- Zr3Rh2NiGa3 intermetallic (P-62m): HSE volume 16.4 Å³ per atom
- Al4N2PAs (P3m1): PET-OMat-S (machine-learned potential) volume 15.6 Å³ per atom
- Ga2Al5P4Sb3 (R3m): HSE volume 24.0 Å³ per atom
- Ru3ZnSiGe (I4/mmm): GGA-PBEsol volume 13.0 Å³ per atom
- Cu3Au-type TiZn3: r²SCAN volume 14.6 Å³ per atom [expt.: volume = 15.20 Å³/atom (diffraction)]
- Pb4SnSTe4 (R-3m), (10-10) biaxial strain, ε = +2%: PET-OMAD-S (machine-learned potential) volume 31.8 Å³ per atom
- Sr2Cd4AlInSi2 (C2), at 1.5 GPa: r²SCAN volume 23.3 Å³ per atom
- B5P2AsBi2 (C2), at 20 GPa: PBEsol+D3(BJ) volume 12.9 Å³ per atom
- CrNi4 intermetallic (I4/m): LDA volume 10.1 Å³ per atom
- LiInP (P-3m1): GGA-PBEsol volume 20.6 Å³ per atom
- Ni3Sn-type LaAl3 (P63/mmc): GGA-PBEsol volume 21.7 Å³ per atom
- barium scandium oxide (Ba2ScO3) (Immm), +1.5% uniaxial deformation along [001]: r²SCAN volume 18.6 Å³ per atom
- Cd2YPO6 (R-3): GGA-PBEsol volume 11.1 Å³ per atom
- Fe7Al2 intermetallic (P-3m1), at 9 GPa: MEAM (force field) volume 11.4 Å³ per atom
- magnesium mercury zinc selenide (MgHgZnSe3) (Cm): r²SCAN volume 26.0 Å³ per atom
- TaMo5 intermetallic (Cmmm): HSEsol volume 15.5 Å³ per atom